{"formula": "zinc-blende BAs", "case": "+1.5% uniaxial strain along [001]", "xc": "r²SCAN", "remark": "without LO-TO splitting", "top zone-centre optical mode [cm⁻¹]": 691, "lab value": "unstrained BAs (zinc blende, F-43m): highest zone-centre phonon 698 cm⁻¹ (single crystal, 294 K, Raman spectroscopy)"}
{"formula": "ordered Ga0.25Sc0.25In0.5N", "sg": "Cm", "xc": "GGA-PBEsol", "remark": "without LO-TO splitting", "top zone-centre optical mode [cm⁻¹]": 597}
{"formula": "Ta2Se", "sg": "P4/nmm", "xc": "rVV10", "remark": "without LO-TO splitting", "top zone-centre optical mode [cm⁻¹]": 203}
{"formula": "ordered Cs0.5RbNa1.5Bi", "sg": "R-3m", "xc": "r²SCAN", "remark": "without LO-TO splitting", "top zone-centre optical mode [cm⁻¹]": 238}
{"formula": "NiAuTe", "sg": "F-43m", "xc": "WC", "remark": "without LO-TO splitting", "top zone-centre optical mode [cm⁻¹]": 183}
{"formula": "GaSbNP", "sg": "P3m1", "xc": "GGA-PBEsol", "remark": "without LO-TO splitting", "top zone-centre optical mode [cm⁻¹]": 556}
{"formula": "Ti2AgB2", "sg": "Cmmm", "xc": "GGA-PBEsol", "remark": "without LO-TO splitting", "top zone-centre optical mode [cm⁻¹]": 877}
{"formula": "MgSnCl6", "sg": "R-3", "xc": "r²SCAN", "remark": "without LO-TO splitting", "top zone-centre optical mode [cm⁻¹]": 312}